{"compound": "LaScGa2", "space_group": "P4/mmm, no. 123", "system": "-1% axial strain in the [001] direction", "method": "HISS", "volume [Å³/atom]": 22.4}
{"compound": "NiNbP2", "space_group": "P63/mmc", "method": "DFT-PBEsol", "volume [Å³/atom]": 13.7, "measured": "NiNbP2 (Pnma): volume 13.78 Å³/atom (diffraction)"}